{"compound": "Ba8Ag2AsP", "space_group": "No. 12", "method": "DFT-r2SCAN", "calculated band gap [eV]": 0.00}
{"compound": "BaPd3O4", "space_group": "No. 223", "method": "DFT-PBEsol", "calculated band gap [eV]": 0.00}
{"compound": "Mg2CdS3", "space_group": "No. 43", "system": "(010) slab, thickness t = 12.1 Å", "method": "DFT-HSE06", "calculated band gap [eV]": 3.68}
{"compound": "NdY3S6", "space_group": "P21/m", "method": "DFT-HSE06", "calculated band gap [eV]": 1.69}
{"compound": "SrGa2Si2", "space_group": "P-3m1", "system": "(11-20) surface, 4.2 Å film", "method": "sX-LDA", "calculated band gap [eV]": 0.65}
{"compound": "MgGa2GeO6", "space_group": "No. 15", "method": "DFT (LDA)", "calculated band gap [eV]": 2.26}
{"compound": "Cu2CdSnSe2Te2", "space_group": "No. 42", "method": "DFT-HSE06", "remark": "doubtful", "calculated band gap [eV]": 0.49}
{"compound": "Mn3Co4Ga", "space_group": "I4/mmm", "system": "(100) surface, 9.9 Å film", "method": "DFT-PBEsol", "calculated band gap [eV]": 0.00}
{"compound": "Sc4FeCo3", "space_group": "No. 139", "system": "(100) slab, thickness t = 4.3 Å", "method": "DFT-HSE06", "calculated band gap [eV]": 0.00}
{"compound": "tungsten sulfide selenide", "space_group": "No. 12", "method": "HSE06+D3(BJ)", "calculated band gap [eV]": 1.51, "measured": "WSeS (P3m1): optical gap 1.9 eV (film, 1 layer, 0 K, photoluminescence)"}
{"compound": "TaMoB", "system": "(001) thin film, around 8 Å in thickness, indices relative to the ordered structure's axes, outermost Mo exchanged for Re", "method": "DFT-HSE06", "calculated band gap [eV]": 0.00}
{"compound": "gamma′-Ni3Ga", "method": "PBEsol+DMFT", "calculated band gap [eV]": 0.00, "measured": "band gap 0 eV (Cu3Au type, a metal, no gap)"}
{"compound": "Y3PtPd2Sn3", "space_group": "P-62m", "method": "DFT-r2SCAN", "calculated band gap [eV]": 0.00}
{"compound": "Si5CGe4", "space_group": "No. 8", "system": "(010) slab, thickness t = 5.6 Å", "method": "DFT (LDA)", "calculated band gap [eV]": 0.00}
{"compound": "Cs2SnBr4I2", "space_group": "No. 139", "system": "(100) slab, thickness t = 11.9 Å", "method": "HISS", "calculated band gap [eV]": 2.55, "measured": "Cs2SnBr4I2 (alloy, Fm-3m): band gap 1.63 eV (film, from diffuse reflectance spectra)"}
{"compound": "Mg2Cd2S2TeSe", "space_group": "Pm", "method": "QSGW", "calculated band gap [eV]": 3.02}
{"compound": "Sc3ZrO6", "space_group": "P21/m", "method": "DFT-PBEsol", "calculated band gap [eV]": 0.00}
{"compound": "RaPtBr3Cl3", "space_group": "No. 8", "method": "DD-r2SCANH", "calculated band gap [eV]": 3.16}
{"compound": "LaFeAl4", "space_group": "No. 51", "method": "DFT-HSE06", "calculated band gap [eV]": 0.00}
{"compound": "Ta2V", "space_group": "No. 123", "method": "DFT-PBEsol", "calculated band gap [eV]": 0.00}
{"compound": "NbPt2", "space_group": "No. 71", "system": "(110) slab, thickness t = 11.4 Å", "method": "HISS", "calculated band gap [eV]": 0.00}
{"compound": "AlBiO4", "space_group": "Cmmm", "system": "(100) surface, 6.5 Å film", "method": "HISS+SOC", "calculated band gap [eV]": 0.91}
{"compound": "La2AgSn2", "system": "(100) film, about 8 Å thick (on the ordered crystal's own axes)", "method": "DFT-HSE06", "calculated band gap [eV]": 0.00}
{"compound": "CuAgHgSiSe2Te2", "space_group": "No. 39", "method": "DFT-PBEsol", "calculated band gap [eV]": 0.23}
{"compound": "KCuS", "space_group": "No. 62", "system": "(001) slab, thickness t = 15.5 Å", "method": "DFT-HSE06", "calculated band gap [eV]": 2.41}
{"compound": "Ni6MnFe5", "space_group": "No. 8", "method": "DFT-HSE06", "calculated band gap [eV]": 0.00}
{"compound": "Sr2Ga2Ge", "space_group": "No. 12", "system": "(010) slab, thickness t = 6.3 Å", "method": "DFT-HSE06", "calculated band gap [eV]": 0.00}
{"compound": "Y3Pd2", "space_group": "No. 127", "system": "(100) slab, thickness t = 7.7 Å", "method": "HISS", "calculated band gap [eV]": 0.00}
{"compound": "Sr3YZn4", "space_group": "No. 123", "method": "DFT-HSE06", "calculated band gap [eV]": 0.00}
{"compound": "WRh2Co", "system": "(100) thin film, film thickness ca. 8 Å, {0001} surface in the underlying hexagonal setting, Cu substitution at the outermost Co positions", "method": "GAM", "calculated band gap [eV]": 0.00}
{"compound": "TiV5CrMo", "space_group": "No. 71", "method": "TM", "calculated band gap [eV]": 0.00}
{"compound": "CoPdAu2Sn4", "space_group": "No. 12", "system": "(010) slab, thickness t = 8.3 Å", "method": "DFT-HSE06", "calculated band gap [eV]": 0.00}